With GGA-PBEsol, we obtain for L10 FePt a total spin magnetic moment of the cell of 52.07 μ_B and a highest spin moment of any atom of 2.925 μ_B. When FePt (P4/mmm) is measured, the ordered moment is 2.8 μB (for Fe, by neutron diffraction, on a bulk sample).